Computed values

Compound; Symmetry; Case; Theory; Remark; Result; experiment
LiBaGaP2; I-4m2; +1% uniaxial strain along [001]; GLLB-SC; -; calculated minimum direct band gap 1.668 eV; -
SnGeC; Imm2; -; PET-OMat-S (machine-learned potential); -; average volume per atom 18.1 Å3/atom; -
α-iron; -; -; PBE; -; Debye temperature (elastic) 475.8 K; Debye temperature = 467 K (bulk Fe, approximate value)
Cu2InScO4; P-3m1; -; PBEsol; -; "elastic stiffness coefficient c33 367.0 GPa; elastic stiffness coefficient c44 18.76 GPa; Hill-averaged Poisson ratio 0.366; polycrystalline P-wave velocity 5.955 km s⁻¹; polycrystalline shear wave velocity 2.741 km s⁻¹; Debye temperature (elastic) 390.3 K"; -
wurtzite gallium(III) arsenide; -; +1.5% biaxial strain in the (0001) plane; PBE; -; "unit-cell parameter a 4.112 Å; lattice constant c 6.645 Å; density ρ 4.936 g/cc; mean nearest-neighbor separation 2.502 Å; smallest first-neighbour distance of gallium 2.502 Å; longest Ga–neighbour distance in the first coordination sphere 2.512 Å"; "unstrained GaAs (P63mc): a = 3.989, c = 6.564 Å (powder); unstrained GaAs (zincblende, F-43m): density = 5.31 g/cm³ (300 K)"
Ta2NbN3; P-62m; +1.5% shear strain between [1-100] and [11-20]; PBEsol; -; calculated bandgap 0.00 eV; -
HgIn2As2Br2; C2; +1.12% shear strain between [001] and [010]; HSE06@PBE; -; calculated minimum direct band gap 1.968 eV; -
InAsO4 (indium(III) arsenate); Cmcm; -; LDA; -; calculated minimum direct band gap 1.924 eV; -
AgAl; R-3m; started as CuPt type; r²SCAN; -; calculated bandgap 0.00 eV; -
Sn4Si4C5Ge3; Pm; -1.5% biaxial strain in the (100) plane; PBEsol; -; average volume per atom 16.5 Å3/atom; -
ZrSSe; -; two-dimensional crystal; HSE06@PBE; -; E_vac − E_VBM 6.19 eV; -
Ba2PCl; R-3m; +3% biaxial strain in the (10-10) plane; PBEsol; -; "strain-induced change in total energy 9.278 meV/atom; avg. in-plane stress (+ = tension) 1.452 GPa"; -
HfWO5; Pmm2; at 8 GPa; r²SCAN; -; average volume per atom 13.5 Å3/atom; -
ZrSi5C6; P3m1; -; PBE; doubtful; "⟨ε_∞⟩ 9.957; static refractive index n(0) averaged over directions 3.155"; -
BiSb3S6; -; two-dimensional crystal, +2% uniaxial strain in its plane, at right angles to a shortest lattice vector, other dimensions held; PBE; doubtful; E_vac − E_VBM 5.42 eV; -
Ca6Mg17Mn6; Fm-3m; -; PBE; -; average volume per atom 24.1 Å3/atom; -
KNbO3 (potassium niobium oxide); P4mm; -; PBEsol; without LO-TO splitting; highest-frequency Γ mode without LO–TO splitting 584 cm-1; KNbO3 (orthorhombic perovskite, Amm2): highest zone-centre phonon = 600 cm⁻¹ (ceramic, 300 K, Raman)
BiNbS2Se2; -; two-dimensional crystal; HSE06@PBE; doubtful: the step to a band edge, which was taken from another method's bands, may not hold here; calculated minimum direct band gap 0.770 eV; -
Ga3N2As; P3m1; on the lattice of Ga3N2P; PBE; -; D(E) averaged from about 0.4 eV below to about 0.4 eV above E_F 0.102 states/eV per atom; -
Sc3C2Cl; P-3m1; -; TASK; -; average electron effective mass 0.53 m_0; -
ScAlO3 (scandium aluminate); I4/mcm; at 16 GPa; PBE; -; calculated bandgap 2.72 eV; -
LaPbAlTiO6; F-43m; -; r²SCAN; -; average volume per atom 11.5 Å3/atom; -
Al3PAs2; P3m1; -; PBEsol; -; "reciprocal of the direction-averaged inverse hole effective mass 0.269 m_0; arithmetic mean of the Voigt and Reuss shear moduli 41.42 GPa; Young's modulus (Voigt–Reuss–Hill average) 105.3 GPa; elastic stiffness coefficient c11 140.2 GPa; elastic stiffness coefficient c12 49.50 GPa"; -
LaYAl2O6; I-42m; -1.2% biaxial strain in the (001) plane; PBEsol; -; average volume per atom 10.3 Å3/atom; -
ordered Sn0.5Ge0.5; Pm; +3.38% shear strain between [010] and [001]; PBE; -; D(E) averaged from about 0.4 eV below to about 0.4 eV above E_F 0.086 states/eV per atom; -
CoPt2Ni; Cmmm; +1.5% biaxial strain in the (100) plane; PBEsol; not the ground state; "D(E) averaged from about 0.4 eV below to about 0.4 eV above E_F 1.575 states/eV per atom; maximum atom-resolved spin moment 1.862 μ_B; strain-induced change in total energy 7.623 meV/atom; avg. in-plane stress (+ = tension) 6.331 GPa"; -
ordered Ba0.5Sr0.5TiO3; Cm; -; HSE06; -; calculated minimum direct band gap 3.804 eV; Ba0.5Sr0.5TiO3 (alloy, Pm-3m): smallest direct gap = 3.96 eV (film, optical transmittance)
TlBr (thallium(I) bromide); -; two-dimensional crystal, +1.6% biaxial strain in its plane; PW91; -; E_vac − E_CBM 2.57 eV; -
ZrIr4Al; F-43m; -; SevenNet-l3i5 (machine-learned potential); -; lowest optical-branch frequency at the BZ center (negative for an imaginary mode) -52.84 cm-1; -
SiSn; P3m1; -1% biaxial strain in the (0001) plane; PBEsol; doubtful: the gap is so narrow that the bands may be inverted; reciprocal of the direction-averaged inverse hole effective mass 0.115 m_0; -
ordered GeS0.5Se0.5; -; two-dimensional crystal; PBE; -; E_vac − E_CBM 3.36 eV; -
VS2 (vanadium disulfide); -; two-dimensional crystal; PBE; -; "maximum atom-resolved spin moment 0.809 μ_B; D(E) averaged from about 0.2 eV below to about 0.2 eV above E_F 0.392 states/eV per atom; spin polarization near the Fermi level -9.40 %"; -